How well do first-principles methods describe Cs2Sb3O(PO4)3 (P-1)?

### Volume
| source | value | notes |
|---|---|---|
| r²SCAN | 17.53 Å³/atom | calculated |
| experiment | 17.13 Å³/atom | 302 K, diffraction |